First-principles data

Zn2Bi2O7 (C2/m, no. 12) | hybrid DFT (HSE06) | theoretical VBM–CBM gap: 1.15 eV
TaIr3Al2 (P4/mmm, no. 123), under 5 GPa pressure | r2SCAN+rVV10 | DOS within ~0.2 eV of E_F: 0.250 states/eV per atom
CdGeO3 (R-3c, no. 167), under 5 GPa pressure | DFT-PBEsol | volume change: -2.363 %
C2H6Hg2O6S2 (C2/c, no. 15), under 6 GPa pressure | HSE06+D3 | theoretical VBM–CBM gap: 4.23 eV
CoPt6Fe5 (Cmmm, no. 65) | DFT (r2SCAN) | magnetic moment: 1.66 Bohr magnetons per atom
Ag2CuInS4 (C2) | PBEsol+DMFT | largest screened d-shell local moment in the paramagnetic phase: 0.033 μ_B | largest equal-time local magnetic moment of any d shell: 0.471 μ_B | quasiparticle mass enhancement 1/Z: 1.008
MgTaIr2 (Fm-3m, no. 225) | MN12-SX | theoretical VBM–CBM gap: 0.00 eV
MgHfSi2O7 (C2, no. 5) | DFT-PBEsol | m_e*: 0.61 m0
Ti3Co2Cu (P4/mmm), +2.25% shear strain between [001] and [100] | DFT (LDA) | DOS within ~0.2 eV of E_F: 1.219 states/eV per atom
Pt3AgCu4 (Pmm2, no. 25) | EAM (force field) | volume: 13.2 Å3/atom
TaP (P-6m2, no. 187) | DFT (r2SCAN) | shear sound speed (polycrystalline): 3.445 km s⁻¹ | Θ_D (elastic): 453.3 K
FeCo2Ga (Fm-3m), at 6 GPa | PBEsol+SOC | magnetic moment: 1.24 Bohr magnetons per atom [expt.: FeCo2Ga (Fm-3m) at ambient pressure: saturation moment per atom = 1.26 μB]
YbSe (Pm-3m, no. 221) | optB86b-vdW (remark: without LO-TO splitting) | highest optical phonon frequency at Γ: 88 cm⁻¹
UPt (Cmcm, no. 63), +2.4% equibiaxial strain in (001) | DFT (LDA) | DOS within ~0.2 eV of E_F: 2.517 states/eV per atom | mean carrier speed at the Fermi energy: 1.246 10⁵ m/s | spin polarisation in the vicinity of the Fermi level: 11.64 %
Ti5CrN6 (C2/m, no. 12) | vdW-DF2 (remark: not the ground state) | magnetic moment: 0.17 Bohr magnetons per atom
Mn4Sb2AsP (P-3m1) | DFT-PBEsol (remark: without LO-TO splitting) | highest optical phonon frequency at Γ: 356 cm⁻¹
Cu6InGe (P4/mmm) | DFT-PBEsol | DOS within ~0.2 eV of E_F: 0.295 states/eV per atom
Ba2PdS (R-3m, no. 166), keeping the Ba2PdSe lattice | MACE-MPA-0 (machine-learned potential) | bulk modulus B_0: 27 GPa
Zr2GeC MAX phase (P63/mmc), +2.25% biaxial strain in the (0001) plane, other dimensions held | DFT (r2SCAN) | mean nearest-neighbor separation: 2.488 Å | d_min(C–first shell): 2.343 Å | first-shell C bond distance (max.): 2.343 Å
CoRu8 (I4/mmm, no. 139) | HISS | theoretical VBM–CBM gap: 0.00 eV
Ge5Si2 (R3m, no. 160) | LAK | m_e*: 0.27 m0
Rb4WO5 (I4, no. 79), keeping the Cs4WO5 lattice | DD-PBE0 | theoretical minimum direct energy gap: 5.363 eV
BaSe (P63/mmc, no. 194) | BEEF-vdW | theoretical minimum direct energy gap: 2.128 eV [expt.: BaSe (NaCl type, Fm-3m): smallest direct gap = 3.66 eV (single crystal, 2 K, direct gap at X point)]
WRu6Si5 (Cmmm) | r2SCAN+SOC | enthalpy of formation: -0.41 eV/atom
Fe2Mn (C2/m), +1.5% uniaxial strain along [010] | PBEsol+DMFT | largest screened d-shell local moment in the paramagnetic phase: 0.792 μ_B | largest equal-time local magnetic moment of any d shell: 2.213 μ_B | quasiparticle mass enhancement 1/Z: 2.013
kesterite Ag2ZnSiS4, -3% equibiaxial strain in (001) | DFT-PBEsol | total energy per atom referenced to zero strain: 8.473 meV/atom | mean in-plane stress σ_∥ (positive = tensile): -2.240 GPa
NaHoO2 (R-3m, no. 166) | DFT-PBEsol | volume: 13.5 Å3/atom
Cu2SnSiP4 (C2, no. 5) | DFT (r2SCAN) | a-axis length: 7.599 Å | cell length b: 10.68 Å | unit-cell parameter c: 5.369 Å | theoretical density: 4.282 g cm⁻³ | mean nearest-neighbor separation: 2.292 Å
PdCo3GeSi3 (R3), at 5 GPa | MS-B86bl | volume: 11.5 Å3/atom
Hf4ZrSe5Te5 (P3m1, no. 156) | rev-vdW-DF2 | DOS within ~0.4 eV of E_F: 0.263 states/eV per atom
FeRhCu (P4/nmm) | MACE-MPA-0 (machine-learned potential) | enthalpy of formation: 0.07 eV/atom
MnAu3Mg (P21/m, no. 11) | SevenNet-0 (machine-learned potential) | arithmetic mean of the Voigt and Reuss shear moduli: 17.50 GPa | Young's modulus (Voigt–Reuss–Hill average): 49.66 GPa | ν (Hill average): 0.419 | longitudinal sound speed in the polycrystalline material: 3.139 km s⁻¹ | shear sound speed (polycrystalline): 1.174 km s⁻¹ | Θ_D (elastic): 152.7 K